Calculated properties

Compound & Symmetry & System & experiment & Theory & Remark & Result \\
\hline
kesterite Cu2ZnSnSe4 & I-4 & -1.5% biaxial strain in the (001) plane & - & SevenNet-0 (machine-learned potential) & - & energy difference ΔE with respect to the unstrained lattice 1.601 meV per atom; direction-averaged in-plane stress σ_ip (positive for tension) -0.719 GPa \\
B3NPAs & P3m1, #156 & - & - & PBE & - & conduction-band effective mass 0.32 mₑ \\
Fe10Mn12VB6 & F-43m, #216 & - & - & PBE & - & cell volume per atom 10 Å3/atom \\
W3Ni & Fm-3m, #225 & lattice parameters set to TaW3 values & - & PBEsol & - & total magnetic moment per atom 0.0 Bohr magnetons per atom \\
Zn2SeTe & P-4m2, #115 & - & - & Stillinger-Weber (force field) & - & cell volume per atom 26 Å3/atom \\
AgLi2Sb & Cmcm, #63 & (001)-plane biaxial strain: +1.6% & unstrained AgLi2Sb (F-43m): volume 17.83 Å³/atom (diffraction) & PET-MAD-S 1.6 (machine-learned potential) & - & cell volume per atom 21 Å3/atom \\
PdSeO4 & C2/c, #15 & +3.6% shear deformation between [100] and [010] & - & PBE0@PBE & doubtful: the step to a band edge, which was taken from another method's bands, may not hold here & theoretical electronic band gap 3.8 eV \\
GaN & - & sheet & - & PBEsol & - & VBM depth below vacuum 5.4 eV \\
Sc2ZnS4 & - & two-dimensional crystal, lattice parameters set to ZnIn2S4 values & - & PBE+D3(BJ) & doubtful & vacuum work function 6.7 eV \\
Pb3NAs & Pnma, #62 & - & - & PET-OMat-S (machine-learned potential) & doubtful: it relaxed to a cell whose proportions differ from the given one's by over 8%; without LO-TO splitting & ω_max(Γ) 282 1/cm \\
SrLi4N2 & I41/amd, #141 & - & - & HSEsol & - & theoretical direct band gap 2.135 eV \\
HfSiC2 & P3m1 & - & - & PBE & doubtful & ⟨ε_∞⟩ 11.30; directionally averaged long-wavelength refractive index 3.362 \\
C40 CrSi2 & - & - & bulk modulus 172 GPa (single crystal) & PET-OMat-S (machine-learned potential) & - & K_0 198 GPa \\
Ge3SSeTe & P3m1 & - & - & MACE-MPA-0 (machine-learned potential) & - & cell volume per atom 24 Å3/atom \\
Zn3CdSe2Te2 & P-4m2, #115 & - & - & MACE-MPA-0 (machine-learned potential) & without LO-TO splitting & ω_max(Γ) 200 1/cm \\
Mg2SnSiO6 & R3 & - & - & PBEsol & without LO-TO splitting & ω_max(Γ) 691 1/cm \\